Computed values

SCAN predicts that Mg2AsH [R-3m] (at 10 GPa) (remark: doubtful: so small a gap may close between the k-points) has a computed band gap of 0.04 eV.
optB86b-vdW gives Nb2CSi [R-3m] (remark: doubtful: it includes the strain energy of another functional's geometry) a formation energy of -0.47 eV/atom.
r2SCAN meta-GGA gives AuCu3Sn4 [C2, no. 5] (-1% biaxial strain in the (001) plane) a density of states within about 0.4 eV of the Fermi level of 0.314 states/eV per atom, an energy relative to the unstrained cell of 1.805 meV/atom and a mean in-plane stress, positive in tension of -1.507 GPa.
HSE06@PBE predicts that Ag2InGaS4 [I-4, no. 82] (+5.4% shear strain between [001] and [100]) has a computed band gap of 1.63 eV.
DFT (PBEsol) predicts that marcasite FeS2 [Pnnm] (-1% biaxial strain in the (001) plane) has a computed band gap of 1.05 eV.
DFT (PBE) predicts that Co2Cu3 [R-3m, no. 166] has a formation energy of 0.12 eV/atom.
DFT (PBE) gives Zr3Sn3N8 [R-3m, no. 166] (remark: doubtful) a hole mass (harmonic mean over directions) of 0.993 m_e.
PBE+D3(BJ) gives Hf2Pt2SSe7 [P3m1, no. 156] (+1.5% biaxial strain in the (0001) plane, other dimensions held) a mean distance to the nearest neighbour of 2.582 Å, a shortest distance from Se to its first shell of neighbours of 2.522 Å and a longest distance from Se to its first shell of neighbours of 2.694 Å.
r2SCAN meta-GGA gives Sr3ZrTiRuO9 [P3m1] (-2.4% uniaxial strain along [0001]) a computed band gap of 0.00 eV.
DFT (PBE) gives KNi2Se2 [I4/mmm, no. 139] (+2.4% biaxial strain in the (001) plane, other dimensions held) a density of states within about 0.2 eV of the Fermi level of 1.253 states/eV per atom, an energy relative to the unstrained cell of 6.566 meV/atom and a mean in-plane stress, positive in tension of 1.922 GPa.
DFT (PBE) gives CaSnHf2O6 [Amm2] a mean electron effective mass of 0.76 m_e.
PET-OMAD-S (machine-learned potential) predicts that YAgOSe [R3m, no. 160] (at 12 GPa) has a volume of 15.9 Å³/atom.
PET-OMAD-S+D3(BJ) (machine-learned potential) predicts that 2H-CuInO2 [P63/mmc, no. 194] (+3.6% biaxial strain in the (0001) plane) (remark: without LO-TO splitting) has a highest zone-center phonon frequency of 714 cm-1. When unstrained CuInO2 (3-layer polytype, R-3m) is measured, the highest zone-centre phonon is 678 cm⁻¹ (powder, Raman).
HSE06@PBE gives 8H-SiC (started as P63mc (form 1)) a computed smallest direct gap of 3.906 eV. Experiment gives SiC (3C, F-43m) a smallest direct gap of 6.0 eV (298 K).
r2SCAN+D3(BJ) predicts that Te5Se7 [P1] (-2% biaxial strain in the (001) plane) (remark: doubtful: it relaxed to a cell whose proportions differ from the given one's by over 8%) has a volume of 29.9 Å³/atom.
revPBE gives hcp In [P63/mmc] a density of states within about 0.4 eV of the Fermi level of 0.483 states/eV per atom.
rev-vdW-DF2 predicts that GeSi2S [Cm, no. 8] (at 1.5 GPa) has a density of 3.178 g/cm³, a mean distance to the nearest neighbour of 2.313 Å and a mean distance from the Ge site to its first shell of neighbours of 2.979 Å.
revPBE predicts that WMoO6 [P4mm] (remark: doubtful: the gap is so narrow that the bands may be crossed or inverted) has a computed smallest direct gap of 0.112 eV.
SCAN gives Sn3Si3CGe5 [P3m1, no. 156] a density of states within about 0.4 eV of the Fermi level of 0.098 states/eV per atom.
DFT (PBEsol) predicts that TiW2N3 [I4/mmm, no. 139] has a volume of 10.0 Å³/atom.
DFT (PBE) gives B2 TiRu [Pm-3m] (at 1.5 GPa) a volume of 14.5 Å³/atom. Measurements on TiRu (Pm-3m) at ambient pressure find a volume of 14.47 Å³/atom (diffraction).
r2SCAN meta-GGA gives PbGe5C2 [P3m1, no. 156] (at 1 GPa) a density of states within about 0.4 eV of the Fermi level of 0.169 states/eV per atom.
DFT (PBEsol) gives TaRu2Ag [Fm-3m, no. 225] (at 10 GPa) a computed band gap of 0.00 eV.
PBE+D3(BJ) gives coccinite (HgI2) (+2.4% biaxial strain in the (001) plane) a lowest optical phonon at the zone centre (negative if imaginary) of 15.52 cm⁻¹.
DFT-LDA gives Li2SeO3 [Cc, no. 9] a volume of 10.8 Å³/atom.
r2SCAN meta-GGA predicts that AlN has a computed smallest direct gap of 4.936 eV. When AlN (P63mc) is measured, the band gap is 6.2 eV (2H, direct).
rVV10 gives 211 MAX phase V2AlC (+2.4% uniaxial strain along [11-20]) a density of states within about 0.2 eV of the Fermi level of 0.600 states/eV per atom, an energy relative to the unstrained cell of 5.888 meV/atom and a uniaxial stress, positive in tension of 6.374 GPa.
PW91 gives LaYAl2O6 [P4/mmm] (remark: doubtful) a hole mass (harmonic mean over directions) of 0.838 m_e.
r2SCAN meta-GGA predicts that Heusler Co2MnGa has a density of states within about 0.2 eV of the Fermi level of 0.648 states/eV per atom, a mean Fermi velocity of 2.353 10⁵ m/s, a spin polarisation near the Fermi level of 19.82 % and a largest spin moment on one atom of 3.026 μB. Measurements on it find an ordered moment of 3 μB (L21, for Mn).
PET-OMat-S (machine-learned potential) gives Ga3SbN4 [P-43m, no. 215] (remark: doubtful: the cell is unstable against strain in DFT) an elastic constant C11 of 170.2 GPa, an elastic constant C12 of 104.5 GPa and an elastic constant C44 of -146.1 GPa.
DFT-LDA gives ordered Hf0.5Ti0.5S2 [P-3m1, no. 164] (+2% biaxial strain in the (0001) plane, other dimensions held) a computed band gap of 0.00 eV.
MACE-MPA-0 (machine-learned potential) gives Hf3AlC2 MAX phase [P63/mmc] a lowest optical phonon at the zone centre (negative if imaginary) of 40.27 cm⁻¹.